First-principles data

When Si_Ga in Ba₂GaMg₂ [P1̄, No. 2] (substitution level 1/6) is calculated with r2SCAN, the unit cell dimension a is 7.081 Å, the unit cell dimension b is 7.082 Å, the lattice constant c is 7.991 Å, the mean dopant–neighbour distance over the 4 closest atoms is 2.876 Å and the change in average atomic volume is -0.906 %.
When Mg2SeTe [R3m] is calculated with HSE06, the unit cell dimension a is 4.385 Å, the lattice constant c is 21.56 Å, the mass per unit volume is 3.542 g cm⁻³, the mean nearest-neighbour distance is 2.635 Å and the shortest interatomic contact is 2.577 Å.
When As₄Ca₃Pd₂ [C2/m, No. 12] is calculated with r2SCAN, the unit cell dimension a is 10.94 Å, the unit cell dimension b is 4.388 Å and the lattice constant c is 8.259 Å.
When As substituting for Si (site 2 of 3) in La2TiIr3Si4 [C222] (1 in 12) is calculated with r2SCAN, the unit cell dimension a is 5.946 Å, the unit cell dimension b is 5.959 Å, the lattice constant c is 10.33 Å, the mean dopant–neighbour distance over the 4 closest atoms is 2.487 Å and the change in average atomic volume is 0.596 %.
We ran r2SCAN on Pd_Co in CoFe₂ [P6̄m2, No. 187] (substitution level 1/18) and found that its unit cell dimension a is 2.507 Å, its lattice constant c is 12.93 Å, its mean dopant–neighbour distance over the 12 closest atoms is 2.612 Å and its change in average atomic volume is 18.70 %.
When CrIr [P-6m2] is calculated with r2SCAN, the unit cell dimension a is 2.665 Å and the lattice constant c is 4.188 Å.
We ran r2SCAN on Au substituting for Hg in BaHg2 [Imma] (1 in 16) (remark: doubtful: the cells may differ in a second way, such as a distortion that only some of them made, so their differences needn't come from the stated change) and found that its unit cell dimension a is 5.122 Å, its unit cell dimension b is 8.426 Å, its lattice constant c is 8.905 Å, its mean dopant–neighbour distance over the 10 closest atoms is 3.444 Å and its change in average atomic volume is 1.704 %.
When Zn substituting for Ni (site 1 of 4) in Ti4Ni4Ge3Si [Pm] (1 in 8) is calculated with r2SCAN, the unit cell dimension a is 6.212 Å, the unit cell dimension b is 3.726 Å, the lattice constant c is 7.104 Å, the mean dopant–neighbour distance over the 12 closest atoms is 2.704 Å and the change in average atomic volume is 1.344 %.
We ran HSE06 on Fe_Mg (site 2 of 3) in wadsleyite (Mg₂O₄Si) [Imma, No. 74] (substitution level 1/16) and found that its unit cell dimension a is 5.724 Å, its unit cell dimension b is 11.43 Å, its lattice constant c is 8.255 Å, its mean dopant–neighbour distance over the 6 closest atoms is 2.126 Å and its change in average atomic volume is 0.393 %.
When orthorhombic InLaO₃ is calculated with HSE06, the unit cell dimension a is 5.944 Å, the unit cell dimension b is 8.250 Å, the lattice constant c is 5.716 Å, the mass per unit volume is 7.150 g cm⁻³, the mean nearest-neighbour distance is 2.206 Å and the average bond length from In to its 6 closest atoms is 2.173 Å. As measured, it has a = 5.938, b = 8.214, c = 5.723 Å (295 K, X-ray diffraction, on the paper's own axes).
We ran r2SCAN on Te_Si in C40 CrSi₂ [P6₂22, No. 180] (substitution level 1/18) and found that its unit cell dimension a is 4.422 Å, its lattice constant c is 6.415 Å, its mean dopant–neighbour distance over the 10 closest atoms is 2.622 Å and its change in average atomic volume is 4.277 %.
When GaPPd₅ [P4/mmm, No. 123] is calculated with r2SCAN, the unit cell dimension a is 3.899 Å and the lattice constant c is 6.795 Å. In the lab, GaPPd5 (P4/mmm) shows a = 3.871, c = 6.735 Å (tetragonal).
When Sb substituting for Cu in infinite-layer SrCuO2 [P4/mmm] (12.5% Sb) is calculated with r2SCAN, the unit cell dimension a is 3.953 Å, the lattice constant c is 3.461 Å, the mean dopant–neighbour distance over the 4 closest atoms is 2.057 Å and the change in average atomic volume is 2.789 %.
When Bi_Te (site 4 of 4) in ordered ZnSe₀.₅Te₀.₅ [P3m1, No. 156] (substitution level 1/12) is calculated with r2SCAN, the unit cell dimension a is 4.155 Å, the lattice constant c is 27.47 Å, the mean dopant–neighbour distance over the 4 closest atoms is 2.639 Å and the change in average atomic volume is 0.180 %.
When In_Ga (12-fold site) in Ga₃N₂Y₇ [P2/m, No. 10] (substitution level 1/6) is calculated with r2SCAN, the unit cell dimension a is 4.781 Å, the unit cell dimension b is 4.633 Å, the lattice constant c is 12.20 Å, the mean dopant–neighbour distance over the 12 closest atoms is 3.375 Å and the change in average atomic volume is 0.988 %.
When Si_Te in wurtzite CdTe [P6₃mc, No. 186] (substitution level 1/18) is calculated with r2SCAN, the unit cell dimension a is 4.591 Å, the lattice constant c is 7.615 Å, the mean dopant–neighbour distance over the 4 closest atoms is 2.583 Å and the change in average atomic volume is -1.513 %.